DFT results

With GGA-PBEsol, we obtain for Ti4RhCu (Cmmm) a computed band gap of 0.00 eV.
Calculations on MgB2GeO6 (R-3) (+1.5% biaxial strain in the (11-20) plane) with MACE-MPA-0 (machine-learned potential) yield an energy relative to the unstrained cell of 4.123 meV/atom and a mean in-plane stress, positive in tension of 4.707 GPa.
Calculations on monoclinic CsH₂N (Cm) with PET-OMat-S (machine-learned potential) yield a volume of 20.3 Å³ per atom.
With GGA-PBEsol, we obtain for tetragonal Pb₂CsF₅ (I4/mmm) (-1.6% uniaxial strain along [100]) (remark: without LO-TO splitting) a top optical phonon of 306 cm⁻¹.
Calculations on Ba2YSbO6 (R-3) with GGA-PBEsol (remark: doubtful: the cell may not be fully relaxed) yield a lowest optical phonon at the zone centre (negative if imaginary) of -58.28 cm⁻¹.
Calculations on Ba2MgCd3Ge4 (C222) (+0.5% biaxial strain in the (001) plane) with HSE yield an energy relative to the unstrained cell of 0.337 meV/atom and a mean in-plane stress, positive in tension of 0.417 GPa.
In experiments on Mn3Ge (P63/mmc), the ordered moment is 2.2 μB (hexagonal, breathing kagome, for Mn, 10 K, polarized neutron diffraction). Calculations on hexagonal Mn3Ge (P63/mmc) with PBEsol+SOC yield a density of states within about 0.2 eV of the Fermi level of 1.046 states/eV per atom, a largest spin moment on one atom of 2.951 μB and a largest orbital moment on one atom, in size of 0.007 μB.
With DFT-LDA, we obtain for trigonal Si₂CGe (P3m1) a density of states within about 0.2 eV of the Fermi level of 0.229 states/eV per atom and a mean Fermi velocity of 5.429 10⁵ m/s.